First-principles data

LiNiF₄ (C2/m) | r²SCAN+U | ΔH_f: -2.34 eV per atom
ScAlO3 (R-3) | r²SCAN+rVV10 | ΔH_f: -3.59 eV per atom
Li2OsO5 (I4mm) | r²SCAN+rVV10 | ΔH_f: -1.47 eV per atom
ScHfSb (Cmcm) | r²SCAN+rVV10 | ΔH_f: -0.78 eV per atom
CsScO2 (P21/c) | r2SCAN | ΔH_f: -2.85 eV per atom
Rh₄Ga₅ (C2/m) | r2SCAN | ΔH_f: -0.67 eV per atom
PtGa (P6₃/mmc) | r2SCAN | ΔH_f: -0.71 eV per atom [experiment: PtGa (P213): formation enthalpy = -115 kJ/mol (give or take 0.024, by direct synthesis calorimetry)]
Cs₃CaCl₅ (I4/mcm) | r2SCAN | ΔH_f: -2.37 eV per atom
ordered RhGe₀.₅Si₀.₅ (P2₁/m) | r2SCAN | ΔH_f: -0.70 eV per atom
CeThN3H (P3m1) | r²SCAN+rVV10 | ΔH_f: -1.40 eV per atom
half-Heusler LuAuSn | r²SCAN+rVV10 | ΔH_f: -0.89 eV per atom
Rh6Ir4Ge (C2/m) | r2SCAN | ΔH_f: -0.07 eV per atom